Simulation summary

Within EAM (force field), Al4Mg3 (space group C2/m, No. 12) (+2% (001) biaxial strain) (remark: doubtful: it relaxed to a cell whose proportions differ from the given one's by over 8%) is found to have an energy relative to the unstrained cell of 3.640 meV/atom and a mean in-plane stress, positive in tension of 1.526 GPa.
CHf2N4Zr3 (space group R-3m, No. 166) was studied in DFT-r2SCAN, where its density equals 9.642 g/cm³, its mean distance to the nearest neighbour equals 2.284 Å, its lattice constant a equals 3.242 Å, its lattice constant c equals 39.67 Å and its mean distance from the Zr site to its 6 nearest neighbours equals 2.295 Å.
Within MACE-MPA-0 (machine-learned potential), Ge7Si (space group P3m1, No. 156) (-0.5% (0001) biaxial strain) is found to have an energy relative to the unstrained cell of 0.614 meV/atom and a mean in-plane stress, positive in tension of -0.869 GPa.
Within DFT-PBEsol, GeSiTi2 (space group Pmmm, No. 47) (at a pressure of 5 GPa) is found to have a longest distance from Ti to its first shell of neighbours of 2.834 Å and a change in volume of -3.541 %.
Within DFT-PBEsol, Ge4NiPd2Pt (space group Pm, No. 6) (-0.8% (001) biaxial strain) is found to have a longest distance from Pt to its first shell of neighbours of 2.947 Å and a strain normal to the (001) plane of 0.978 %.
Ta5Nb2Ru7 (space group P4/mmm) was studied in DFT-PBEsol, where its volume equals 16 Å³/atom.
AlCo (space group R-3m, No. 166) (R-3m atomic arrangement) was studied in DFT (LDA), where its density of states within about 0.4 eV of the Fermi level equals 0.917 states/eV per atom, its spin polarisation near the Fermi level equals -46.31 % and its largest spin moment on one atom equals 0.819 μB.
RuO2 (space group P42/mnm) was studied in DFT-PBE (remark: without LO-TO splitting), where its highest zone-center phonon frequency equals 693 cm-1. Measurements on it find a highest zone-centre phonon of 716 cm⁻¹ (rutile, single crystal, B2g, highest of Raman-active modes only, Raman scattering).
CaO3Ti (space group R3m, No. 160) was studied in HSE06+D3(BJ)-ATM, where its calculated smallest direct gap equals 4.565 eV. Measurements on CaO3Ti (orthorhombic perovskite, Pnma) find a smallest direct gap of 3.5 eV (Gamma-Gamma, approximate).
Within DFT-PBE, BIn3P4 (space group R3m, No. 160) (remark: doubtful) is found to have a density of states within about 0.2 eV of the Fermi level of 0.028 states/eV per atom.
Within DFT-r2SCAN, CrMo2O8Tl (space group P-3m1, No. 164) is found to have a net magnetic moment of 0.2 μB/atom.
Within DFT-PBEsol, GeSi (space group Cm, No. 8) (-2% (010) biaxial strain) is found to have a longest distance from Si to its first shell of neighbours of 2.399 Å and a strain normal to the (010) plane of 1.114 %.
Ti4CoNiCu2 (space group P4mm) was studied in EAM (force field), where its volume equals 15 Å³/atom.
Y2HfGeO7 (space group Cm) (+0.8% uniaxial strain along [010]) was studied in DFT-PBEsol, where its volume equals 15 Å³/atom.
Within LAK, Ni2CsSe2 (space group I4/mmm) is found to have a density of states within about 0.2 eV of the Fermi level of 0.606 states/eV per atom, a spin polarisation near the Fermi level of -66.14 % and a largest spin moment on one atom of 1.080 μB.
AsGa6P2Sb3 (space group Pmm2, No. 25) was studied in PBE0, where its calculated smallest direct gap equals 1.586 eV.
Within PBE+D3(BJ), SSeTa (space group P63mc, No. 186) is found to have a density of states within about 0.2 eV of the Fermi level of 0.796 states/eV per atom.
Within DFT-PBE, NbSi6Ta2 (space group C222, No. 21) (+0.8% (100) biaxial strain) is found to have a lattice constant a of 4.794 Å, a lattice constant b of 8.402 Å, a lattice constant c of 6.659 Å, a density of 7.717 g/cm³, a mean distance to the nearest neighbour of 2.603 Å and a shortest distance from Si to its first shell of neighbours of 2.586 Å.
LiNaNb2O6 (space group R3, No. 146) was studied in GLLB-SC, where its mean electron effective mass equals 1.59 m_e.
HfN2Ti (space group P4/mmm, No. 123) was studied in PET-MAD-S 1.6 (machine-learned potential), where its formation energy equals -1.9 eV/atom.
Within DFT (LDA), 1T-Se2Sn is found to have a volume of 24 Å³/atom. In experiments on it, the volume is 25.64 Å³/atom (diffraction).
N2NbTa (space group P-6m2, No. 187) (+3% (0001) biaxial strain) was studied in DFT-PBE, where its volume equals 11 Å³/atom.
C14 Laves phase TiFe2 (space group P63/mmc) (-2.4% biaxial strain in the (0001) plane) was studied in EAM (force field), where its volume equals 13 Å³/atom. In experiments on unstrained TiFe2 (P63/mmc), the volume is 12.89 Å³/atom (diffraction).
A two-dimensional crystal of CuO2Sn (in-plane uniaxial ε = +1.6%, ⊥ shortest lattice translation) was studied in DFT-PBEsol (remark: doubtful), where its work function equals 5.3 eV.
F12K2LiV3 (space group R-3m, No. 166) was studied in DFT-r2SCAN, where its largest spin moment on one atom equals 1.870 μB.
Within DFT-PBEsol, purple plague (Al2Au) (space group Fm-3m, No. 225) (at a pressure of 12 GPa) is found to have a calculated band gap of 0.0 eV. When Al2Au (Fm-3m) at ambient pressure is measured, the band gap is 0 eV (a metal, no gap).
Within DFT-PBEsol, AlAs2Ga4P3 (space group R3m, No. 160) is found to have a formation energy of -0.4 eV/atom.
Within DFT-r2SCAN, O2Ti (space group Fd-3m, No. 227) is found to have a bulk modulus of 117 GPa. In the lab, O2Ti (rutile, P42/mnm) shows a bulk modulus of 211.5 GPa (adiabatic).
Al3Cu2In (space group Fmm2, No. 42) was studied in PET-OMat-S (machine-learned potential), where its volume equals 16 Å³/atom.
ReO3-type O3W (+1.6% (110) biaxial strain) was studied in WC, where its volume equals 14 Å³/atom. Measurements on unstrained O3W (P21/c) find a volume of 13.22 Å³/atom (diffraction).
Within SevenNet-l3i5 (machine-learned potential), CsCl-type TiZn is found to have a volume of 16 Å³/atom.
Mg2CdCaSe4 (space group Cm) (on the lattice of Mg2CdCaS4) was studied in PW91, where its hole mass (harmonic mean over directions) equals 0.538 m_e.